Simulation summary

| Crystal | Symmetry | Case | Functional | Remark | Result | experimental value |
|---|---|---|---|---|---|---|
| BeCu2Br4 | I-42m, no. 121 | - | r2SCAN+D4 | doubtful: it includes the strain energy of another functional's geometry | formation energy -0.82 eV/atom | - |
| Ga3NPSb | P3m1, no. 156 | at 2 GPa | r2SCAN meta-GGA | without LO-TO splitting | highest zone-center phonon frequency 588 cm-1 | - |
| CoNi3Mn2 | P3m1 | - | LAK | - | net magnetic moment 1.82 μB/atom | - |
| InAl3P3Sb | Pmm2, no. 25 | - | SG4 | - | volume 23.4 Å³/atom | - |
| IrRhSn4 | P4/mmm, no. 123 | - | PET-OMat-S (machine-learned potential) | without LO-TO splitting | highest zone-center phonon frequency 167 cm-1 | - |
| WCu | P-1, no. 2 | - | r2SCAN+SOC | - | formation energy 0.43 eV/atom | - |
| Ta2Pb | Cmcm, no. 63 | - | HSE06 hybrid DFT | - | lowest optical phonon at the zone centre (negative if imaginary) 72.63 cm⁻¹ | - |
| Ni3In2Sn | R32 | - | HSE06 hybrid DFT | - | theoretical band gap 0.00 eV | - |
| tetragonal strontium hafnate | - | +3% biaxial strain in the (001) plane | HSE06 hybrid DFT | - | theoretical smallest direct gap 5.618 eV | SrHfO3 (Pnma): band gap = 6.1 eV (film, spectroscopic ellipsometry) |
| Rh3Zn | Pm-3m, no. 221 | - | DFT-LDA | - | volume 13.2 Å³/atom | - |
| Nb6NiAu | Pm-3, no. 200 | - | DFT (PBEsol) | - | bulk modulus 199 GPa | - |
| Cd2OS | P3m1, no. 156 | at 0.5 GPa | r2SCANh | - | theoretical smallest direct gap 0.496 eV | - |
| Ag3Cd2BiO6 | C2/m, no. 12 | -2% biaxial strain in the (010) plane | HSE12 | - | volume 15.3 Å³/atom | - |
| VRuPtAu | Pmmm | +1.5% biaxial strain in the (100) plane | r2SCAN+D3(BJ)-ATM | doubtful | theoretical band gap 0.00 eV | - |
| SrAuAs | P-6m2, no. 187 | - | DFT (PBEsol) | - | volume 24.3 Å³/atom | - |
| AuAgPb4 | P4/mmm, no. 123 | - | DFT (PBEsol) | without LO-TO splitting | highest zone-center phonon frequency 111 cm-1 | - |
| lead hafnate (PbHfO3) | R3m, no. 160 | at 15 GPa | optB88-vdW | - | volume 13.4 Å³/atom | PbHfO3 (Pbam) at ambient pressure: volume = 13.97 Å³/atom (diffraction) |
| SrSn2Br5Cl | Cm, no. 8 | - | DFT (PBEsol) | without LO-TO splitting | highest zone-center phonon frequency 173 cm-1 | - |
| Mg5SSe4 | Immm | - | HSE06 hybrid DFT | doubtful | mean electron effective mass 0.29 m_e | - |
| PbGeSi | C2/m | - | PET-OMat-S (machine-learned potential) | - | formation energy 0.25 eV/atom | - |
| HfNiSi2 | P4/nmm, no. 129 | - | PET-OMat-S (machine-learned potential) | - | bulk modulus 141 GPa | - |
| Pb4SnS4Se | R-3m, no. 166 | +2% biaxial strain in the (0001) plane | PET-MAD-S 1.6 (machine-learned potential) | - | lowest optical phonon at the zone centre (negative if imaginary) -44.81 cm⁻¹ | - |
| Fe2P-type Pt2Ge | P-62m, no. 189 | - | DFT (PBEsol) | - | density of states within about 0.2 eV of the Fermi level 0.213 states/eV per atom | - |
| Nb5CN4 | P-6m2, no. 187 | - | rev-vdW-DF2 | - | density of states within about 0.2 eV of the Fermi level 0.318 states/eV per atom | - |
| LaNbO4 | I41/a | -3% uniaxial strain along [001] | evGW0@PBEsol | - | theoretical smallest direct gap 6.437 eV | unstrained LaNbO4 (monoclinic fergusonite, C2/c): band gap = 4.35 eV (powder, UV-vis diffuse reflectance) |
| Ti4Ta4CrMo | P-1 | -3.6% biaxial strain in the (001) plane | r2SCAN meta-GGA | - | lowest optical phonon at the zone centre (negative if imaginary) 80.73 cm⁻¹ | - |
| GaGeAs | R-3m, no. 166 | - | r2SCAN+SOC | - | volume 23.0 Å³/atom | - |
| chalcopyrite AGS | - | +1.2% uniaxial strain along [110] | DFT (PBEsol) | - | lowest optical phonon at the zone centre (negative if imaginary) 34.30 cm⁻¹ | - |
| TaCuSi2 | P4/nmm, no. 129 | - | PET-OMat-S (machine-learned potential) | without LO-TO splitting | highest zone-center phonon frequency 358 cm-1 | - |
| Sr2Ca2Mg2Sb3As | Cm | - | MACE-MPA-0 (machine-learned potential) | - | elastic Debye temperature 247.3 K | - |
| Ca4GaP | P4/mmm, no. 123 | - | DFT (PBEsol) | without LO-TO splitting | highest zone-center phonon frequency 207 cm-1 | - |
| WNbAl10 | P312, no. 149 | - | HSE06 hybrid DFT | - | formation energy -0.23 eV/atom | - |